compound & space group & case & measured & theory & remark & result \\
\hline
TaNb3W2C3 & P3m1 & neutral Ta-on-W antisite (site 1 of 2), 36-atom cell, from the pure elements & - & SevenNet-l3i5 (machine-learned potential) & - & formation energy -1.02 eV \\
CuNi$_{2}$Mo & P4/mmm & - & - & LDA & - & density of states within about 0.2 eV of the Fermi level 0.734 states/eV per atom; mean Fermi velocity 3.697 10⁵ m/s \\
TaMoRhCo & Fmmm & - & - & r2SCAN & - & density of states within about 0.4 eV of the Fermi level 0.799 states/eV per atom; shear modulus (Hill average) 79.60 GPa; Young's modulus (Hill average) 216.9 GPa; highest zone-centre vibration of the computed cell 257.8 cm⁻¹; energy of mixing from Mo2RhCo and Ta2RhCo in the Pmmm structure -14.55 meV/atom; Poisson's ratio (Hill average) 0.362 \\
Cd$_{2}$SSe & I4$_{1}$/amd & (110) surface, 3.9 Å slab & - & r2SCAN+SOC & - & calculated band gap 1.37 eV \\
Mn4RhCo3 & I4/mmm & (100) surface, 4.0 Å film & - & PBEsol+DMFT & - & calculated band gap 0.00 eV \\
Al$_{2}$AgMn & P4/mmm & - & - & HSE06 & - & density of states within about 0.2 eV of the Fermi level 0.221 states/eV per atom; spin polarisation near the Fermi level -13.68 %; largest spin moment on one atom 3.603 μB \\
Ga$_{4}$In$_{4}$P$_{7}$As & Cm & Pb-for-In substitution (site 1 of 4), on 1 of 12 sublattice sites & - & r2SCAN & - & calculated widest gap near the Fermi level 0.868 eV; calculated gap between filled and empty levels 0.000 eV \\
PbTl$_{4}$Te$_{3}$ & I4/mcm & Sb-for-Te substitution (10-fold site), 16.7% Sb doping & undoped PbTl4Te3 (tetragonal, I4/mcm): band gap = 0.19 eV (single crystal, ellipsometry / UV-vis diffuse reflectance) & HSE06 & - & calculated widest gap near the Fermi level 0.450 eV; calculated gap between filled and empty levels 0.000 eV \\
YNiCuSi2 & I-4m2 & (100) surface, 5.9 Å film & - & PET-OMat-S (machine-learned potential) & - & surface energy 1.64 J/m² \\
Pt$_{2}$Ag$_{2}$Ta & Cm & - & - & r2SCAN & - & density 16.11 g/cm³; mean distance to the nearest neighbour 2.739 Å; lattice constant a 9.067 Å; lattice constant b 3.909 Å; lattice constant c 6.434 Å; β of the conventional cell 134.7 ° \\
VLiN$_{2}$ & I$\bar{4}$2d & neutral vanadium-on-Li antisite, calculated in a cell of 40 atoms & - & PBEsol & - & net spin moment of the cell 3.926 μB; largest spin moment on one atom 1.123 μB \\
chalcopyrite SnMgSb$_{2}$ & - & - & - & vdW-DF3-opt1 & doubtful: the gap is so narrow that the bands may be inverted & hole mass (harmonic mean over directions) 0.076 m_e \\
Cr23C6 & Fm-3m & W substituting for Cr (12-fold site), 1 in 23 & - & PBEsol & - & density of states within about 0.4 eV of the Fermi level 0.842 states/eV per atom \\
K2MnCl6 & Fm-3m & - & - & LDA & - & magnetic moment 0.33 μB per atom \\
GaLi$_{3}$Cs$_{2}$O$_{4}$ & Ibam & - & - & r2SCAN+D4 & - & calculated widest gap near the Fermi level 4.679 eV; calculated gap between filled and empty levels 4.679 eV \\
InPd$_{12}$Sb$_{3}$ & P4/mmm & neutral In-on-Pd antisite (site 3 of 5), relative to the pure elements, supercell of 32 atoms & - & r2SCAN & - & formation energy 1.30 eV \\
Hf3Ti2S2Se8 & P3m1 & neutral Ti vacancy (next to 6 Se), 45-atom cell, from the pure elements & - & SevenNet-l3i5+D3(BJ) (machine-learned potential) & doubtful & formation energy 4.76 eV \\
TaRu3 & C2/m & neutral Ru vacancy (site 3 of 3), 32-atom cell, Ta-rich & - & PBEsol & - & formation energy 2.58 eV \\
Ir$_{5}$CrMo$_{2}$ & Amm2 & neutral Mo monovacancy (next to 2 Cr, 8 Ir and 2 Mo), calculated in a cell of 32 atoms & - & r2SCAN & - & density of states within about 0.4 eV of the Fermi level 0.725 states/eV per atom \\
PdNi4 & - & (110) film, about 8 Å thick ({210} on the underlying cubic axes), with Co for the outermost Ni & - & HSEsol & - & calculated band gap 0.00 eV \\
θ-TaN & - & Nb-for-Ta substitution, 25% Nb doping & - & WC & - & density of states within about 0.4 eV of the Fermi level 0.088 states/eV per atom \\
Sc$_{3}$AsTe & P2$_{1}$/m & (100) surface, 19.2 Å slab & - & LDA & - & density of states within about 0.2 eV of the Fermi level 1.053 states/eV per atom \\
AlW$_{2}$ & P$\bar{3}$m1 & (11$\bar{2}$0) surface, 8.9 Å slab & - & r2SCAN+SOC & - & work function 4.92 eV \\
Ag$_{2}$MgSiS$_{4}$ & I$\bar{4}$2m & (100) surface, 8.2 Å slab & - & r2SCAN & - & ionization energy 5.83 eV \\
Cu$_{2}$Pd$_{7}$Ni & Amm2 & - & - & PBEsol & - & density 11.37 g/cm³; mean distance to the nearest neighbour 2.631 Å; lattice constant a 3.826 Å; lattice constant b 3.825 Å; lattice constant c 18.57 Å; mean distance from Pd to its 12 nearest neighbours 2.690 Å \\
ferroelectric LiNbO3 & R3c & Ga substituting for Nb, 1 in 8 & - & LDA+U+SOC & - & net spin moment of the cell 1.999 μB; largest spin moment on one atom 0.447 μB; largest orbital moment on one atom, in size 0.004 μB \\
Pd$_{7}$Sc$_{3}$ & C2/m & - & - & PBEsol & - & density of states within about 0.2 eV of the Fermi level 0.331 states/eV per atom \\
Zr$_{2}$Hf$_{3}$S$_{4}$Se$_{6}$ & - & two-dimensional crystal & - & HISS & - & electron affinity 4.93 eV \\
Ni$_{9}$Hf$_{2}$As & P4/mmm & Nb-for-Hf substitution, on 1 of 8 sublattice sites & - & PBEsol & - & density of states within about 0.4 eV of the Fermi level 0.454 states/eV per atom \\
MoWTaSi$_{6}$ & I4mm & neutral Ta-on-W antisite, calculated in a cell of 36 atoms & - & HSE06 & - & density of states within about 0.4 eV of the Fermi level 0.175 states/eV per atom \\
Ni$_{9}$Ge$_{2}$As & P4/mmm & In-for-Ge substitution, on 1 of 8 sublattice sites & - & r2SCAN & - & lattice constant a 3.550 Å; lattice constant c 10.66 Å; mean distance from the doped site to its 12 nearest neighbours 2.583 Å; change in volume per atom 1.145 % \\
Sn$_{2}$Pb$_{2}$MgS$_{5}$ & R3m & Se-for-S substitution (site 3 of 5), on 1 of 15 sublattice sites & - & r2SCAN & - & calculated gap between filled and empty levels 0.154 eV \\